r2SCAN meta-GGA run on SrCaFeRuO6 (P2_1, #4) finished: enthalpy of formation = -2.18 eV/atom
r2SCAN meta-GGA run on InTaO (Cm, #8) finished: ρ_calc = 9.96 g cm⁻³, cohesive energy of the solid = 5.82 eV/atom, density of states at the Fermi level = 0.32 per eV per atom
r2SCAN meta-GGA run on AcS2 (Pnma, #62) finished: enthalpy of formation = -2.18 eV/atom
r2SCAN meta-GGA run on Li2Y2FeS5 (Cm, #8) finished: ρ_calc = 3.35 g cm⁻³, ΔE vs. competing phases = 24 meV/atom
r2SCAN+rVV10 run on YHfSnN3 (Cm, #8) finished: enthalpy of formation = -1.38 eV/atom
r2SCAN meta-GGA run on K2Ba2OTe2 (I4/mmm, #139) finished: net magnetization = 0.00 μB/atom
r2SCAN+U run on Cu2OCl2 (Fddd, #70) finished: lowest energy among non-FM spin configurations, referenced to FM = -15 meV per magnetic atom
HSE06 hybrid DFT run on VMoO5 (P4/n) finished: calculated electronic band gap = 3.09 eV [experimental value: band gap 1.6 eV (photoacoustic spectroscopy)]
r2SCAN meta-GGA run on SrLuMgZr2N5 (R3m, #160) finished: net magnetization = 0.00 μB/atom
r2SCAN+rVV10 run on MoO2(SeO3) (P-1) finished: enthalpy of formation = -1.49 eV/atom
r2SCAN meta-GGA run on La2V2Ge3 (Pm) finished: mean atomic volume = 21.6 A^3/atom
r2SCAN meta-GGA run on (20-1) Li4Ca2MgSi2N6 surface (C2/m, #12) finished: surface energy per unit area = 0.84 J/m²
HSE06 hybrid DFT run on ZnTiN2 (I-42d, #122), carriers: electrons finished: effective mass m* of electrons along the axis of smallest mass from the HSE06 hybrid functional = 0.66 m_e, HSE06 conduction-band effective mass in the heavy-mass direction = 0.74 m_e, assured conduction-band density of states effective mass at the HSE06 level = 0.68 m_e, electron complexity factor (HSE06) = 1, assured Fermi surface complexity factor for electrons from HSE06 = 1, min[E_CB2(k) − E_CB1(k)] for k near the CBM (HSE06) = 1.39 eV
r2SCAN meta-GGA run on Mn2RhPd2 (Cmmm, #65) finished: enthalpy of formation = -0.30 eV/atom
r2SCAN+rVV10 run on Mg3AgSb3 (P-6m2, #187) finished: enthalpy of formation = -0.14 eV/atom
r2SCAN+rVV10 run on TiO(NO3)2 (Cmc2_1, #36) finished: mean atomic volume = 12.0 A^3/atom
r2SCAN meta-GGA run on Mg4Pd7Sb4 (P-43m) finished: ρ_calc = 8.22 g cm⁻³, cohesive energy of the solid = 3.64 eV/atom, density of states at the Fermi level = 0.304 per eV per atom
a learned potential, on a structure that the potential relaxed and DFT didn't run on LiFeGaNbO6 (Pca2_1, #29) finished: mean atomic volume of the structure optimised with a machine-learned potential and not with DFT = 10.95 A^3/atom, energy of formation ΔEf from a machine-learned interatomic potential at the geometry optimized with that potential rather than DFT = -2.332 eV/atom, machine-learned force field energy above the hull of competing phases (MLFF-optimised geometry, not optimised by DFT) = 81 meV/atom
r2SCAN+U+rVV10 run on Cu2OF2 (C2/c, #15) finished: bulk modulus B0 = 125 GPa
r2SCAN meta-GGA run on Li2MnN2 (Ibam) finished: enthalpy of formation = -0.64 eV/atom
r2SCAN meta-GGA run on Ag2CrSi (P4/nmm) finished: mean atomic volume = 14.7 A^3/atom
r2SCAN meta-GGA run on Nb3Pd4C3 (P4/nmm) finished: mean atomic volume = 12.9 A^3/atom
r2SCAN meta-GGA run on (101) olivine LiMgPO4 surface finished: ionization potential = 5.83 eV
DD-RSH-CAM with spin-orbit coupling run on MgGa2SiAs4 (I-42m) finished: calculated electronic band gap = 1.64 eV